DFT results

When monoclinic Hf₂PtSe₃Te₃ (No. 8) is calculated with rVV10 (remark: without LO-TO splitting), the top optical phonon is 202 cm⁻¹.
We ran MACE-MPA-0 (machine-learned potential) on HgTe (F-43m) (-4.5% biaxial strain in the (001) plane) (remark: without LO-TO splitting) and found that its top optical phonon is 107 cm⁻¹. When HgTe (zinc blende, F-43m) is measured, the highest zone-centre phonon is 116 cm⁻¹ (film, 1.5 K, resonant Raman scattering).
We ran MACE-MPA-0 (machine-learned potential) on Cu3Ni4Ge2 (P-3m1) and found that its lowest optical phonon at the zone centre (negative if imaginary) is 77.88 cm⁻¹.
We ran HSE on tetragonal Ba₂TlNbO₆ (No. 87) (remark: without LO-TO splitting) and found that its top optical phonon is 791 cm⁻¹.
We ran rVV10 on RuNiCuGa (F-43m) (remark: without LO-TO splitting) and found that its top optical phonon is 229 cm⁻¹.
When Mg5OSe4 (Immm) is calculated with r2SCANh+SOC, the calculated band gap is 2.56 eV.
We ran BLYP on Fe2BiSbO8 (Immm) (+2.4% uniaxial strain along [100], other dimensions held) and found that its net moment is 0.00 μB per atom.
We ran r²SCAN on tetragonal AgIn₂BiS₂ (No. 119) and found that its density of states within about 0.2 eV of the Fermi level is 0.111 states/eV per atom.
We ran DFT-LDA on cubic VMo (No. 227) and found that its density of states within about 0.2 eV of the Fermi level is 0.743 states/eV per atom and its mean Fermi velocity is 5.915 10⁵ m/s.
We ran GGA-PBEsol on tetragonal CaAgIn (No. 139) and found that its resistivity at 300 K is 15.7 μΩ cm.
We ran HSE on Ag2Sn3 (P-3m1) and found that its energy of formation is 0.14 eV per atom.
We ran GGA-PBEsol on ScAlWO6 (P-31c) and found that its calculated band gap is 2.40 eV.
We ran r²SCAN on rhombohedral Y₆WO₁₂ (No. 148) (-1.5% biaxial strain in the (11-20) plane) and found that its lattice constant a is 9.687 Å, its lattice constant c is 9.185 Å, its density is 5.984 g/cm³, its mean distance to the nearest neighbour is 2.087 Å, its shortest distance from O to its first shell of neighbours is 1.921 Å and its longest distance from O to its first shell of neighbours is 2.274 Å. Experimentally, unstrained Y6WO12 (Fm-3m) has a density of 6000 kg/m³. Experimentally, unstrained Y6WO12 (R-3) has a = 9.755, c = 9.313 Å (powder X-ray diffraction).
When monoclinic CuInSO (No. 12) is calculated with r²SCAN, the volume is 17.5 Å³ per atom.
When orthorhombic K₂GeAs₂ (No. 72) is calculated with GGA-PBEsol, the energy of formation is -0.38 eV per atom.
When monoclinic In₃GaSbPAs₂ (No. 8) is calculated with DFT-LDA, the volume is 26.9 Å³ per atom.
We ran r2SCAN+SOC on hexagonal Ca₂InCuP₂ (No. 187) (on the lattice of Ca2AuCuP2) and found that its calculated band gap is 0.00 eV.
We ran HSE on Cs2Au2Zn2Te3Se (Cm) and found that its highest zone-centre vibration of the computed cell is 215.1 cm⁻¹ and its energy of mixing from CsAuZnSe2 and CsAuZnTe2 in the Cmme structure is 2.794 meV/atom.
We ran r²SCAN on tetragonal Mg₄Sb₂O (No. 139) and found that its mean electron mass is 0.25 electron masses.
When monoclinic bismuth antimonate (BiSbO₄) (No. 8) is calculated with MACE-MPA-0 (machine-learned potential), the volume is 15.7 Å³ per atom. As measured, BiSbO4 (C2/c) has a volume of 12.86 Å³/atom (293 K, diffraction).
We ran TM on trigonal Zr₂SnPtS₈ (No. 156) and found that its calculated band gap is 0.70 eV.
When Sc2H2IBr3 (P3m1) is calculated with rVV10, the energy of formation is -1.46 eV per atom.
We ran CHGNet 0.3.0+D3(BJ) (machine-learned potential) on tetragonal CuGaI₄ (No. 82) (remark: doubtful: it relaxed to a cell whose proportions differ from the given one's by over 8%) and found that its lowest optical phonon at the zone centre (negative if imaginary) is 28.10 cm⁻¹.
We ran r²SCAN on trigonal ZrNbCSi (No. 164) (on the lattice of ZrNbCGe) and found that its resistivity at 300 K is 35.8 μΩ cm.
When rhombohedral Ta₂W₄Ru (No. 166) is calculated with r2SCAN+SOC, the energy of formation is -0.11 eV per atom.
We ran PET-OMat-S (machine-learned potential) on orthorhombic EuMnSbF (No. 59) (at 3 GPa) and found that its lowest optical phonon at the zone centre (negative if imaginary) is 63.76 cm⁻¹.
We ran HSE06+D3(BJ) on monoclinic Ca₂O₂BrCl (No. 12) (remark: doubtful) and found that its mean electron mass is 1.30 electron masses.
We ran r2SCAN+SOC on CaLiAuAl (Cmc21) (on the lattice of CaMgAuAl) and found that its density of states within about 0.2 eV of the Fermi level is 0.420 states/eV per atom.
We ran GGA-PBEsol on tetragonal Cu₂AuZn₃ (No. 123) and found that its energy of formation is -0.13 eV per atom.
We ran r²SCAN on tetragonal CdLa₂N₂ (No. 139) and found that its volume is 19.7 Å³ per atom.
We ran r²SCAN on trigonal In₅AlAs₂Sb₄ (No. 156) (+1% biaxial strain in the (0001) plane) and found that its energy relative to the unstrained cell is 1.975 meV/atom and its mean in-plane stress, positive in tension is 0.974 GPa.
We ran DFT-LDA on gamma-germanium(II) selenide (No. 186) (remark: without LO-TO splitting) and found that its top optical phonon is 259 cm⁻¹. In experiments on it, the highest zone-centre phonon is 269 cm⁻¹ (gamma, hexagonal layered, Raman spectroscopy).